DFT results

## cubic Laves phase LuIr2
r2SCAN meta-GGA results
heat of formation: -0.87 eV/atom

## rutile manganous fluoride
r2SCAN+rVV10 results
volume: 12.9 Å3/atom
experiment: volume 13.11 Å³/atom (diffraction)

## tetragonal KO2 (space group I4/mmm)
B3LYP results
calculated smallest direct band-gap energy Eg,dir: 2.76 eV

## rocksalt strontium monotelluride (space group Fm-3m)
HSE06 hybrid DFT results
volume: 37.6 Å3/atom

## RbAuCl4 (space group C2/c)
r2SCAN+rVV10 results
volume: 28.1 Å3/atom
experiment: volume 29.33 Å³/atom (diffraction)

## copper(II) aluminate spinel
MACE-MPA-0 (a learned potential that was trained on PBE), at its own relaxed structure and not DFT's results
volume: 9.7 Å3/atom
experiment: volume 9.33 Å³/atom (diffraction)

## calcite-type iron(III) borate
r2SCAN+rVV10 results
remark: without LO-TO splitting
highest Γ-point phonon frequency: 1219 cm-1

## neodymium tetraboride (space group P4/mbm)
r2SCAN meta-GGA results
volume: 10.8 Å3/atom
experiment: volume 10.56 Å³/atom (diffraction)

## CsCl-type TlBr (space group Pm-3m)
MS2 results
elastic tensor component C33: 41.9 GPa
elastic tensor component C44: 9.3 GPa
elastic tensor component C66: 9.3 GPa
experiment: C44 7.5 GPa (CsCl type)

## A15 V3Ir (space group Pm-3n)
r2SCANh results
volume: 13.3 Å3/atom
experiment: volume 13.70 Å³/atom (diffraction)

## C15 HfV2 (space group Fd-3m)
revPBE+D3 results
elastic tensor component C33: 170 GPa
elastic tensor component C44: 5.9 GPa
elastic tensor component C66: 5.9 GPa
experiment: C44 17 GPa (Laves C15, 200 K)

## cubic perovskite strontium metagermanate
r2SCAN meta-GGA results
volume: 11.0 Å3/atom
experiment: SrGeO3 (C2/c): volume 15.91 Å³/atom (293 K, diffraction)

## α-VIr (space group Cmmm)
revPBE+D3 results
volume: 13.2 Å3/atom
experiment: volume 13.67 Å³/atom (diffraction)

## rocksalt europium monotelluride
r2SCAN+rVV10 results
heat of formation: -1.97 eV/atom
experiment: formation enthalpy -389.9 kJ/mol (rock-salt, 298 K)

## lawrencite (FeCl2) (space group R-3m)
MACE-MPA-0 (a learned potential that was trained on PBE), at its own relaxed structure and not DFT's results
volume: 23.8 Å3/atom
experiment: volume 21.91 Å³/atom (diffraction)

## B1 lead monoselenide
r2SCAN meta-GGA results
binding energy per atom relative to free atoms: 3.35 eV/atom
experiment: cohesive energy 523 kJ/mol (heats of formation)

## U3Si (space group I4/mcm)
r2SCAN+D3 results
net magnetic moment μ: 0.37 μ_B/atom

## copper metaborate CuB2O4
revPBE results
heat of formation: -1.74 eV/atom

## SrIn2As2 (space group P6_3/mmc)
DFT-LDA results
heat of formation: -0.64 eV/atom

## hexagonal chromium(I) hydride
revTPSS results
net magnetic moment μ: 0.00 μ_B/atom

## smithsonite (zinc(II) carbonate)
AM05 results
compression modulus: 124 GPa
experiment: bulk modulus 124 GPa (compression equation of state)

## hexagonal perovskite Ba5Ta4O15
r2SCANh results
calculated smallest direct band-gap energy Eg,dir: 4.48 eV

## lithium calcium hexafluoroaluminate (LiCAF)
PBE0 results
compression modulus: 70 GPa

## trigonal caesium antimony chloride (space group P321)
RPBE results
volume: 40.9 Å3/atom
experiment: volume 33.68 Å³/atom (diffraction)

## caesium manganese bromide (space group P6_3/mmc)
BLYP results
heat of formation: -1.30 eV/atom

## rutile iridium(IV) oxide
DFT (PBEsol) results
net magnetic moment μ: 0.00 μ_B/atom

## delta-dinickel silicide
r2SCAN+rVV10 results
elastic tensor component C33: 372 GPa
elastic tensor component C44: 66.0 GPa
elastic tensor component C66: 81.3 GPa

## corundum (aluminium oxide)
HSE06 hybrid DFT results
calculated energy gap: 8.13 eV
experiment: band gap 9.0 eV

## Ce2O3 (space group P-3m1)
BLYP results
net magnetic moment μ: 0.40 μ_B/atom

## tetragonal caesium superoxide (space group I4/mmm)
PBE0 results
calculated smallest direct band-gap energy Eg,dir: 3.31 eV

## FeB-type hafnium monosilicide
vdW-DF2 results
volume: 18.0 Å3/atom
experiment: volume 16.97 Å³/atom (diffraction)

## Fe4O5 (space group Cmcm)
HSEsol results
heat of formation: -1.64 eV/atom